First-principles data

Within GFN1-xTB (tight binding), tetragonal PbSe$_2$ (I4/mcm, no. 140) (+1.5% axial strain in the [100] direction) is found to have a mean atomic volume of 23 A^3/atom.

Within HSE, rhombohedral B$_5$PAsSb$_3$ (R3m, no. 160) is found to have a mean atomic volume of 16 A^3/atom.

tetragonal V$_4$CrFe (P4/mmm, no. 123) ((001) biaxial strain, ε = -1%) was studied in LDA, where its mean atomic volume equals 12 A^3/atom.

tetragonal Ta$_8$Al (I4/mmm, no. 139) ((001) biaxial strain, ε = -0.5%) was studied in GGA-PBEsol, where its mean atomic volume equals 17 A^3/atom.

orthorhombic WNi$_2$ (Immm, no. 71) was studied in GGA-PBEsol, where its mean atomic volume equals 12 A^3/atom.

rhombohedral Al$_2$NP (R3m, no. 160) (5 GPa) was studied in PBEsol+D3(BJ), where its mean atomic volume equals 14 A^3/atom.

Within GGA-PBEsol, orthorhombic VW$_2$C$_2$ (Immm, no. 71) is found to have a mean atomic volume of 11 A^3/atom.

Within GGA-PBEsol, M-YTaO$_4$ (C2/c, no. 15) is found to have a mean atomic volume of 12 A^3/atom. When YTaO4 (P2/c) is measured, the volume is 12.21 Å³/atom (diffraction).